First-principles data

Q: What does DFT-PBEsol give for rhombohedral Ca₂Pd₃Ga [R-3m, rhombohedral]?
A: The enthalpy of formation is -0.8 eV per atom.

Q: What does DFT-r2SCAN give for the (100) surface of tetragonal Gd₂CuO₄ [I4/mmm, tetragonal] (slab thickness = 3.9 Å)?
A: The IP is 5.3 eV.

Experimentally, LiAlSe2 (Pna21) has a band gap of 3.6 eV (powder, optical band gap).
Q: What does GW (G0W0@HSE06) give for LiAlSe2 [I-42d]?
A: The calculated band gap is 4.7 eV.

Q: What does DFT-r2SCAN give for the (101) surface of Sc3GeN [P4/mbm] (5.3 Å film)?
A: The density of electronic states g(E) within roughly 0.2 eV on either side of the Fermi level is 0.873 states/eV per atom.

Q: What does DFT-PBEsol give for orthorhombic MgZn₃SeTe₃ [Pmm2, orthorhombic]?
A: The VRH shear modulus G is 20.73 GPa, the Young's modulus (Voigt–Reuss–Hill average) is 54.54 GPa, the ν (Hill average) is 0.316, the polycrystalline P-wave velocity is 3.876 km s⁻¹, the aggregate shear-wave velocity V_S is 2.011 km s⁻¹ and the Θ_D (elastic) is 221.7 K.

Q: What does r2SCAN+rVV10 give for iron on the vanadium site (Fe_V) in orthorhombic VSe [Cmcm, orthorhombic] (1 in every 16 substituted)?
A: The total magnetic moment per cell is 1 μ_B and the maximum atom-resolved spin moment is 3.373 μ_B.

Q: What does TASK give for the (11-20) surface of MgPb3SnS5 [R3m] (4.0 Å film)?
A: The EA is 2.0 eV.

Experimentally, Ag2CdSnSe4 (orthorhombic, Cmc21) has a density of 5.821 g/cm³ (calculated from X-ray cell).
Q: What does DFT-PBEsol give for Ag2CdSnSe4 [Fmm2]?
A: The lattice parameter a is 8.466 angstrom, the b is 8.472 angstrom, the c-axis lattice parameter is 12.16 angstrom, the mass per unit volume is 5.809 g/cm³, the mean nearest-neighbour (NN) spacing is 2.591 angstrom and the avg. distance from Ag to its 4 NNs is 2.594 angstrom.

Task: estimate the DFT-PBEsol result for the (110) surface of Bi3InTe6 [Cmc21] (9.6 Å film).
Answer: IP 5.3 eV

Task: estimate the DFT-r2SCAN result for orthorhombic MgZrO₃ [Pnma, orthorhombic].
Answer: volume 11 Å3/atom

Q: What does DFT-PBEsol give for monoclinic Sc₃Ag₃Te₂Se₄ [C2/m, monoclinic]?
A: The compression modulus is 69 GPa.

Q: What does DFT-HSE06 give for the (110) surface of tetragonal TiRuRhZn [P4mm, tetragonal] (slab thickness = 4.3 Å)?
A: The calculated band gap is 0.0 eV.